Crystal & Space group & System & Functional & Remark & Result & observed \\
\hline
strontium titanate & No. 221 & lattice fixed to that of SrMnO$_3$ & PET-OMat-S (machine-learned potential) & - & longitudinal sound velocity v$_l$ (polycrystalline) 8.432 km s⁻¹; isotropic aggregate V$_S$ 4.836 km s⁻¹; Debye temperature (elastic) 705.3 K & SrTiO3 (Pm-3m): Debye temperature 515 K (from heat capacity below 9 K, on a single crystal); SrTiO3 (perovskite, Pm-3m): longitudinal speed of sound 8.03 km/s (isotropic aggregate value), transverse speed of sound 4.77 km/s (isotropic aggregate) \\
Fe4CoPdNi2 & Amm2 & +4.5% biaxial strain in the (001) plane, other dimensions held & EAM (force field) & - & elastic strain energy 41.39 meV atom⁻¹; mean in-plane stress (negative in compression) 11.31 GPa & - \\
ordered Cd$_{0.5}$Hg$_{0.25}$Zn$_{0.25}$Te & No. 156 & - & r2SCAN meta-GGA & - & density 6.178 g/cm³; mean NN distance 2.771 Å; cell length a 4.548 Å; lattice parameter c 15.03 Å; Te-site bond length averaged over the 4 nearest neighbours 2.797 Å & - \\
osmium & No. 194 & (11$\bar{2}$0) biaxial strain, ε$_∥$ = +3%, ε$_⊥$ = 0 & SevenNet-l3i5 (machine-learned potential) & - & elastic strain energy 65.89 meV atom⁻¹; mean in-plane stress (negative in compression) 22.49 GPa & - \\
ordered Ge$_{0.5}$Si$_{2.5}$N$_4$ & No. 6 & +0.8% strain applied along the [100] axis & HSE06@PBE & - & computed energy band gap 5.43 eV & - \\
CaZrMn$_2$Co$_2$ & No. 44 & - & DFT (PBEsol) & - & average volume per atom 14.4 Å^3/atom & - \\
yttrium trialuminide & No. 225 & - & SevenNet-0 (machine-learned potential) & - & heat of formation -0.26 eV/atom & YAl3 (P63/mmc): formation enthalpy -186 kJ/mol (give or take 0.019, at 298 K, by high-temperature Calvet calorimetry) \\
Ir3Ge7-type molybdenum antimonide & - & under 1 GPa pressure & r2SCAN meta-GGA & - & average volume per atom 22.1 Å^3/atom & - \\
Pt2STe & - & sheet, -0.5% uniaxial strain along a shortest lattice vector & PET-OMat-S (machine-learned potential) & - & elastic strain energy 0.065 meV atom⁻¹; uniaxial stress (tension positive) -0.207 N/m & - \\
InGaNAs & No. 160 & +4.5% shear deformation between [0001] and [1$\bar{1}$00] & DFT (PBEsol) & doubtful: the k-mesh, or the interpolation on it, may be too coarse & density of states within about 0.2 eV of the Fermi energy 0.111 states/eV per atom & - \\
TiCrO4 & Pmn21 & - & optB86b-vdW+U & - & magnetic moment 0.33 μ_B/atom & - \\
cubic perovskite barium stannate & - & - & MS2 & - & average volume per atom 14.2 Å^3/atom & volume 13.87 Å³/atom (diffraction) \\